DFT results

Task: estimate the PBEsol+SOC result for CrRbSe$_{2}$ (I$\bar{4}$m2).
Answer: magnetic moment per atom 0.75 μB/atom

Task: estimate the PBEsol result for MgCdPt2In2 (P-4m2) (-1% biaxial strain in the (001) plane).
Answer: theoretical VBM–CBM gap 0.00 eV

Q: What does TM give for CGaTa$_{2}$ (R$\bar{3}$m)?
A: The density of states N(E) averaged over approximately E$_{F}$ ± 0.2 eV is 0.474 states/eV per atom and the mean Fermi velocity ⟨v$_{F}$⟩ is 5.024 10⁵ m/s.

Q: What does PBEsol give for MnNaSb (P4/nmm) (-0.5% uniaxial strain along [100])?
A: The theoretical VBM–CBM gap is 0.49 eV.

Q: What does r²SCAN-L give for LiO$_{4}$Rb$_{2}$Tc (I$\bar{4}$)?
A: The theoretical direct band gap is 0.734 eV.

Task: estimate the LAK result for K$_{4}$NiSe$_{4}$Zn (C2/m).
Answer: electron effective mass m* 0.81 m₀

Q: What does PBEsol give for Ag$_{8}$Ni (I4/mmm) (remark: without LO-TO splitting)?
A: The maximum zone-center phonon frequency (no LO-TO splitting) is 176 cm⁻¹.

Q: What does r²SCAN+D3(BJ) give for BrClH$_{2}$Na$_{4}$O$_{2}$ (Pm)?
A: The mean electronic dielectric constant ε$_{∞}$ is 2.482 and the mean long-wavelength refractive index is 1.575.

Q: What does r2SCAN give for C$_{4}$CrSi$_{2}$Ti (P3m1)?
A: The lowest optical-branch frequency at the BZ center (negative for an imaginary mode) is 87.37 cm⁻¹.

Q: What does PBEsol+DMFT give for RhRu (P$\bar{6}$m2)?
A: The maximum PM-phase persistent d-shell moment is 0.130 μ_B, the maximum instantaneous local moment of a d shell is 1.619 μ_B and the effective mass enhancement is 1.215.

Task: estimate the r2SCAN result for Mg$_{2}$STe$_{3}$Zn$_{2}$ (Pm).
Answer: mean bond length between the Mg site and its 4 nearest neighbours 2.698 Å

As measured, unstrained Ti (P63/mmc) has a plasma energy of 2.52 eV (Drude fit by eye to infrared optical constants).
Task: estimate the r2SCAN result for alpha-Ti (P63/mmc) (+1.8% shear strain between [0001] and [11-20]).
Answer: density of states N(E) averaged over approximately E$_{F}$ ± 0.2 eV 0.941 states/eV per atom, mean Fermi velocity ⟨v$_{F}$⟩ 3.063 10⁵ m/s, polarization-averaged intraband plasma energy 3.892 eV, orientation-averaged ρλ product 12.07 10⁻¹⁶ Ω m², strain-induced change in total energy 0.953 meV atom⁻¹ and stress in shear 0.963 GPa

Q: What does LC-ωPBE give for Al$_{4}$AsInPSb$_{3}$ (Cm)?
A: The theoretical VBM–CBM gap is 5.50 eV.

Q: What does HSE03 give for F$_{6}$MgSi (R$\bar{3}$)?
A: The theoretical VBM–CBM gap is 9.83 eV.

Q: What does LDA give for Li3CoO4 (Cmmm) (remark: not the ground state)?
A: The maximum local spin moment is 1.040 μ_B.

Task: estimate the r2SCAN result for Cd2SnSiP4 (I-4) (+1.2% biaxial strain in the (110) plane).
Answer: average volume per atom 23.7 Å^3/atom